Calculated properties

Crystal  Space group  Functional  Result  observed
NaLiFeO3  C2/c, monoclinic  r2SCAN+U  formation energy -1.74 eV per atom  -
Cs2FeScO4  F-43m, cubic  r2SCAN+U  largest atomic moment 3.76 μB; magnetisation 0.00 T; lead of parallel spins over the best other order -3 meV per magnetic atom  -
CsK2Zn3Sb3  P63/mcm, hexagonal  r2SCAN+rVV10  density 4.38 g/cm³; energy above competing phases 16 meV/atom; cohesive energy 2.27 eV/atom  -
K3CeF6  P21/c, monoclinic  r2SCAN+U  formation energy -3.54 eV per atom  -
EuMg  Pm-3m, cubic  GGA-PBE  largest atomic moment 6.93 μB; magnetisation 0.00 T; size of the spin polarisation at Fermi level 0.0 %; lead of parallel spins over the best other order -34 meV per magnetic atom  -
SrCoO2  I-42d, tetragonal  r²SCAN  magnetic moment 0.00 μB per atom  -
CsV2HSe2  P4/mmm, tetragonal  r2SCAN+rVV10  density 5.24 g/cm³; energy above competing phases -90 meV/atom; cohesive energy 4.09 eV/atom  -
Cu5Ta2S8  I-4m2, tetragonal  r2SCAN+rVV10  magnetic moment 0.00 μB per atom  -
VWO5  P4/nmm, tetragonal  GGA-PBE  formation energy -2.24 eV per atom  -
Zr2CAs  R-3m, rhombohedral  r²SCAN  magnetic moment 0.00 μB per atom  -
LiMnF4  P21/c, monoclinic  DFT (HSE06)  band gap of the HSE06 run from which G0W0 starts 3.73 eV  -
Ti2ReB6  P-6m2, hexagonal  GGA-PBE  volume 9.2 Å³ per atom  -
1T-SnSe2  -  optB86b-vdW  volume 26.2 Å³ per atom  volume 25.64 Å³/atom (diffraction)
Li2CdGe  P63/mmc  r²SCAN  volume 18.5 Å³ per atom  -
Sc3BBi  Pm-3m, cubic  GGA-PBE  density 5.73 g/cm³; energy above competing phases 12 meV/atom; cohesive energy 4.81 eV/atom; states at Fermi level 0.60 per eV per atom  -
Fe8Ge  R-3, rhombohedral  r²SCAN  density 8.08 g/cm³; energy above competing phases -3 meV/atom; cohesive energy 4.63 eV/atom; states at Fermi level 0.43 per eV per atom  -